La₆IrO₁₂ in R3̄, No. 148 by hybrid DFT (HSE06) → calculated E_gap 2.3 eV
RbClF₂ in R3̄m, No. 166, constrained to the CsClF₂ lattice by r²SCANh → calculated E_gap 5.0 eV
NaAuBaTeSe in P2, No. 3, -1.6% strain applied along the [010] axis by AM05 → calculated E_gap 2.1 eV
Mg₅ZnO₆ in P6̄m2, No. 187, +2% (112̄0) biaxial strain by hybrid DFT (HSE06) → calculated E_gap 4.3 eV
chalcopyrite AgInSe₂ by hybrid DFT (HSE06) → calculated E_gap 0.9 eV; vs lab value: band gap 1.2 eV (chalcopyrite, 298 K)
LiZn₂InO₄ in I4̄2m, No. 121 by hybrid DFT (HSE06) → calculated E_gap 2.7 eV
In₃Ga₃AlAs₇ in R3m, No. 160 by AM05 → calculated E_gap 0.0 eV
HfZr2Zn3 in P4/mmm by hybrid DFT (HSE06) → calculated E_gap 0.0 eV
hexagonal Sb₂Te, +0.8% strain applied along the [11̄00] axis by HISS (remark: doubtful) → calculated E_gap 0.2 eV
Sb2Se3 in P-3m1 by HSE06+D3 → calculated E_gap 0.6 eV; vs lab value: Sb2Se3 (phase not stated): band gap 1.2 eV (direct, approximate)
TiMoC₂ in R3m, No. 160 by MGGAC → calculated E_gap 0.0 eV
half-Heusler LiZnAs in F4̄3m, No. 216 by GW (G0W0 from PBE) → calculated E_gap 1.4 eV; vs lab value: band gap 1.51 eV (300 K, optical absorption edge)
SrSc₂O₄ in C2/m, No. 12 by mTASK → calculated E_gap 5.1 eV
monoclinic SrC₂ by r²SCANh+SOC → calculated E_gap 3.3 eV
Zr₃SSe₅ in P3m1, No. 156 by DSH → calculated E_gap 1.2 eV
Ca₃Al in P6̄m2, No. 187 by hybrid DFT (HSE06) → calculated E_gap 0.0 eV
Mg₃Ca in P6₃/mmc, No. 194, constrained to the Mg₃Y lattice by DFT (r2SCAN) → calculated E_gap 0.0 eV
defect chalcopyrite MnGa₂Se₄, -1.2% (001) biaxial strain by DFT (LDA) → calculated E_gap 0.2 eV; vs lab value: unstrained MnGa2Se4 (I-4): band gap 2.5 eV (single crystal, 298 K, optical absorption edge)
GaAl₂As₂P in Cm, No. 8 by hybrid DFT (HSE06) → calculated E_gap 2.1 eV
LiLuNiSn in F4̄3m, No. 216, -2% (001) biaxial strain by PBEsol+DMFT → calculated E_gap 0.3 eV
SrSn₂S₃ in P3̄m1, No. 164, constrained to the CaSn₂S₃ lattice by hybrid DFT (HSE06) → calculated E_gap 0.8 eV
InAl2P2As in I-4m2, -1.2% uniaxial strain along [110] by hybrid DFT (HSE06) → calculated E_gap 2.1 eV
In₂BiSbS₂ in Cm, No. 8 by vdW-DF3-opt1 → calculated E_gap 0.6 eV
LaCu₂BiO₂Se₂ in P4mm, No. 99 by LC-ωPBE → calculated E_gap 5.4 eV
Co₃IrNi in Cm, No. 8 by PBEsol+DMFT → calculated E_gap 0.0 eV
Ba₂Sc₂O₅ in C2/m, No. 12 by DFT (r2SCAN) → calculated E_gap 4.2 eV
PtAl3 in R-3m by DFT (r2SCAN) → calculated E_gap 0.0 eV
CoNi₃Pd₂ in P3m1, No. 156, constrained to the CoNi₃Cu₂ lattice by LAK → calculated E_gap 0.0 eV
AgZnVS₄ in I4̄, No. 82 by hybrid DFT (HSE06) → calculated E_gap 1.1 eV
Sn₂PbSiO₈ in Cmm2, No. 35, constrained to the Sn₂GeSiO₈ lattice by hybrid DFT (HSE06) → calculated E_gap 3.4 eV
Al₂PSb in P4̄m2, No. 115, -2% (110) biaxial strain by optPBE-vdW → calculated E_gap 0.6 eV
SrGeBr₆ in Fm3̄m, No. 225 by HISS → calculated E_gap 1.9 eV